Simulation summary

Fe5Ni2 (I4/mmm) was studied in r²SCAN, where its density equals 8.17 g/cm³, its energy above competing phases equals 35 meV/atom, its cohesive energy equals 4.70 eV/atom and its states at Fermi level equals 0.64 per eV per atom.

Within r²SCAN, triclinic K2SnS3 (P-1) is found to have a lattice thermal conductivity in its best direction at 300 K by the Boltzmann equation in r2SCAN of 0.84 W/(m K).

Within r2SCAN+rVV10, orthorhombic KAlSb4 (Pnma) is found to have a lattice thermal conductivity in its best direction at 300 K by the Boltzmann equation in r2SCAN of 3.30 W/(m K).

trigonal MgSb2O6 (P-31m) was studied in HSE, where its computed band gap equals 4.4 eV. Experimentally, MgSb2O6 (P42/mnm) has an optical gap of 4.3 eV (powder, optical).

orthorhombic Cu2InS3 (Fdd2) was studied in HSE, where its computed band gap equals 0.0 eV.

Within r²SCAN, orthorhombic CaPtZn2 (Cmcm) is found to have a formation energy of -0.7 eV per atom.

Within r2SCAN+U, Pr2NiO4 (I4/mmm) is found to have a formation energy of -2.9 eV per atom.

Within HSE, monoclinic LiLa3MnO7 (P2_1/m) is found to have a computed least direct gap of 4.33 eV.

SiTe (R3m) was studied in HSE, where its computed band gap equals 0.2 eV. When SiTe (amorphous) is measured, the optical gap is 1.24 eV (mobility edge to mobility edge transition, pump-probe reflectivity).

Within r2SCAN+U, the (01-12) surface of delafossite AgFeO2 (R-3m) is found to have a surface energy of 0.8 J/m².

tetragonal Ga2GeTe (I-42d) was studied in HSE06 with spin-orbit coupling, where its computed band gap equals 0.9 eV.

Within ensemble Monte Carlo (on r2SCAN's valleys corrected by HSE06, with an input set by hand), monoclinic Mg2CdSe3 (Cc) (bands: hse06, direction: fastest, kelvin: 300, field: 100, length: 50, height: 0.8) (remark: with an input chosen by hand) is found to have a maximum drift velocity of electrons of 1.63 10⁷ cm/s, a field at which electrons reach 90% of their maximum velocity of 47 kV/cm, a field at the electrons' peak velocity of 61 kV/cm, a fall of the electrons' velocity between the field of its maximum and twice that field of 38 %, a drift velocity of electrons at 100 kV/cm of 1.21 10⁷ cm/s and a mean energy of electrons at 100 kV/cm of 0.586 eV.

Within r²SCAN, BaRhBi (C2/m) is found to have a density of 8.19 g/cm³, an energy above competing phases of 43 meV/atom, a cohesive energy of 3.94 eV/atom and a states at Fermi level of 0.39 per eV per atom.

Within linear response in r2SCAN, trigonal Ti6O2N (P-31m) is found to have an electron-phonon coupling λ of 0.651.

Within AMSET, without screening, in r2SCAN with spin-orbit coupling, tetradymite (Bi2Te2S) (temperature: 600, carriers: holes, doping: 19) is found to have a Seebeck coefficient with 10¹⁹ holes per cm³ at 600 K by AMSET of 154 μV/K.

Within r²SCAN, orthorhombic Ti2Ge3Si (Pmma) is found to have a phonon-limited resistivity at 300 K along the best direction of 17.16 μΩ cm.